Calculations on GePt6Si2 (P-62m) (under biaxial strain of -1% in the (0001) plane) with PW91 yield a mean density of states in a window of roughly ±0.2 eV centred on EF of 0.232 states/eV per atom.

With PBEsol, we obtain for α-plumbous fluoride (Pnma) (under biaxial strain of +2.4% in the (001) plane) a volume of 16.1 Å3/atom. In the lab, unstrained PbF2 (Pnma) shows a volume of 15.91 Å³/atom (diffraction).

Calculations on Br2ClTl3 (P-6m2) (under biaxial strain of +1.2% in the (0001) plane) with rSCAN yield a direction-averaged hole mass mh (harmonic mean) of 0.449 mₑ.

Calculations on Na2HCl (R-3m) with PBEsol (remark: without LO-TO splitting) yield a maximum zone-center phonon frequency (no LO-TO splitting) of 661 1/cm.

Calculations on LiO8V3Y (P3m1) with PBE+U yield a max. atomic spin moment ms of 1.030 Bohr magnetons.

With PBE, we obtain for AlNbO6Pb2 (P4/mmm) a direction-averaged hole mass mh (harmonic mean) of 0.452 mₑ.

With PBE, we obtain for BaCa2O9Sn3 (P4/mmm) a direction-averaged hole mass mh (harmonic mean) of 1.500 mₑ.

Calculations on elpasolite Cs2LiLaCl6 (Fm-3m) (at 3 GPa) with PBEsol+D3(BJ) yield a calculated Eg of 4.76 eV.

Calculations on ditantalum pentoxide (Cmmm) ([100] axis strained uniaxially by +1.5%) with PBE yield a lowest q = 0 optical phonon frequency ν_opt (minus sign if imaginary) of -25.59 1/cm.

With PBE, we obtain for lead zirconate titanate 50/50 (R3m) (under biaxial strain of +1% in the (0001) plane) a calculated Eg of 2.75 eV.

Calculations on C2SiW (P3m1) (under biaxial strain of +1.5% in the (0001) plane) with PET-OMat-S (machine-learned potential) yield a strain energy per atom of 7.122 meV atom⁻¹ and a ⟨σ∥⟩ (tension positive) of 5.883 GPa.

With PBE, we obtain for Ga3LuO6 (Cm) a lowest q = 0 optical phonon frequency ν_opt (minus sign if imaginary) of 63.31 1/cm.

Calculations on SnSiO4 (Fmmm) with revPBE yield a calculated direct band gap of 2.403 eV.

Calculations on a 2D sheet of Hf2SeTe3 with PET-OMAD-S (machine-learned potential) yield a formation energy per atom of -0.93 eV per atom.

Calculations on B2Cu3Fe2Pd5 (F-43m) with PBE yield a net spin moment of 0.43 μB per atom.

With GFN1-xTB (tight binding), we obtain for 1T-titanium(IV) selenide (pressure: 2 GPa) (remark: doubtful: it relaxed to a cell whose proportions differ from the given one's by over 8%) a volume of 18.8 Å3/atom. Experimentally, TiSe2 (P-3m1) at ambient pressure has a volume of 21.60 Å³/atom (diffraction).

Calculations on strontium zirconium trioxide (P4mm) (pressure: 6 GPa) with PET-OMat-S (machine-learned potential) yield a volume of 14.1 Å3/atom. In experiments on SrZrO3 (Pnma) at ambient pressure, the volume is 13.79 Å³/atom (diffraction).

With PBEsol, we obtain for magnetite (triiron tetraoxide) (pressure: 2 GPa) a net spin moment of 0.57 μB per atom. Experimentally, Fe3O4 (Fd-3m) at ambient pressure has a saturation moment per atom of 0.586 μB (approximate).

Calculations on bismuth(III) iodide (P-3) (under biaxial strain of +3.6% in the (0001) plane) with HSE06@PBE yield a calculated direct band gap of 3.023 eV. As measured, unstrained BiI3 (R-3) has a smallest direct gap of 1.96 eV (single crystal, spectroscopic ellipsometry).

With LDA+U, we obtain for Ba2O9Sn3Sr (P4/mmm) a calculated Eg of 0.55 eV.

Calculations on matlockite-type BrFSr with PBEsol yield a volume of 21.3 Å3/atom.

Calculations on Co2Ge2Y3 (Pbcm) with PBE yield a formation energy per atom of -0.63 eV per atom.

Calculations on ORuS (Pmn21) with PBEsol yield a unit cell dimension a of 3.319 Å, a unit-cell parameter b of 5.194 Å, a lattice parameter c of 4.155 Å, a density ρ of 6.916 g/cc, a mean nearest-neighbor separation of 1.869 Å and a shortest center-to-vertex distance in the Ru coordination polyhedron of 2.142 Å.

With PBEsol, we obtain for Cd5S3Se2 (R3m) (-0.75% uniaxial strain along [0001]) a volume of 26.1 Å3/atom.

With LDA, we obtain for InAlO3 (R32) a volume of 10.3 Å3/atom.

Calculations on a sheet of BN with MS2 yield a VBM depth below vacuum of 5.89 eV.

With PET-OMAD-S+D3(BJ) (machine-learned potential), we obtain for GaInS2 (P-3m1) a G_Hill of 19.89 GPa, a Young's modulus (Voigt–Reuss–Hill average) of 50.93 GPa, a C11 of 90.02 GPa, a C12 of 32.30 GPa, a C13 of 16.53 GPa and a C33 of 53.77 GPa.

Calculations on Co2NiGe6 (P-3m1) with LDA yield a volume of 14.3 Å3/atom.

Calculations on Br2MnS2Ti (Pmm2) with rev-vdW-DF2 yield a net spin moment of 0.65 μB per atom.

With MACE-MPA-0 (machine-learned potential), we obtain for Cd4SSe5Zn2 (P3m1) (under biaxial strain of -1.5% in the (0001) plane) a strain energy per atom of 3.299 meV atom⁻¹ and a ⟨σ∥⟩ (tension positive) of -1.314 GPa.

Calculations on PbPdS2 (Imma) with PBE (remark: doubtful: it includes the strain energy of another functional's geometry) yield a formation energy per atom of -0.40 eV per atom.

Calculations on AlBN2 (Cm) ([010] axis strained uniaxially by +3%) with PBE yield a calculated direct band gap of 3.028 eV.